Simulation summary

We ran DFT (PBEsol) on an ordered GaP₀.₅As₀.₂₅Sb₀.₂₅(010) slab in Cm, no. 8 (slab thickness = 10.0 Å) and found that its mean NN distance is 2.389 Å, its vertical distance between the film's topmost and bottommost nuclei is 8.968 Å and its minimum interatomic distance is 2.312 Å.
We ran SevenNet-l3i5 (machine-learned potential) on the (100) surface of Pt2Si in I4/mmm (7.9 Å film) (remark: doubtful) and found that its surface energy per unit area is 1.14 J/m2.
When a two-dimensional (2D) nanosheet of ordered GaTe₀.₅Se₀.₅ in R3m, no. 160 (3 monolayers) is calculated with DFT-LDA, the calculated smallest direct gap is 0.574 eV. As measured, GaTe0.5Se0.5 (alloy, monoclinic, C2/m) has a band gap of 1.8 eV (nanostructure, photoluminescence).
When a neutral Ga vacancy (4-fold site) in Ga2CS in R3m (28-atom cell) is calculated with DFT (PBEsol), the greatest distance moved by any host atom is 0.344 Å.